DFT results

| Crystal | Space group | Case | experiment | Theory | Computed band gap [eV] |
|---|---|---|---|---|---|
| wurtzite GaP | P63mc | under biaxial strain of -0.75% in the (0001) plane | GaP (P63mc): band gap = 2.19 eV (nanostructure, film, 10 K, photoluminescence excitation) | HSE06@PBE | 2.13 |